Computed values

crystal & symmetry & theory & result & experiment \\
\hline
monoclinic Y$_{2}$O$_{3}$ & C2/m & PBE0 & computed minimum direct energy gap 6.59 eV; crystal density 5.49 g cm⁻³; E$_{compound}$ − E$_{competing}$ phases 47 meV/atom & density 5.43 g/cm³ (monoclinic); Y2O3 (Ia-3): optical gap 5.61 eV (polycrystal, Tauc analysis of the UV absorption edge) \\
15R-ZnS & R3m & hybrid DFT (HSE06) & computed minimum direct energy gap 3.48 eV & ZnS (zincblende, F-43m): band gap 3.7 eV (300 K) \\